Simulation summary

BaCd2Se3 (space group No. 65), P = 2 GPa
functional: MACE-MPA-0 (machine-learned potential)
volume per atom: 30.8 Å3/atom

C15 NbCr2 (space group Fd-3m), -1% biaxial strain in the (111) plane
functional: GGA-PBEsol
volume per atom: 13.4 Å3/atom
experimental value: unstrained NbCr2 (Fd-3m): volume = 14.13 Å³/atom (diffraction)

YCo6Ni6B6 (space group No. 166)
functional: GGA-PBE
volume per atom: 9.9 Å3/atom

SnSi6Ge7 (space group No. 160), uniaxial strain ∥ [0001]: +2%
functional: TPSS
volume per atom: 23.1 Å3/atom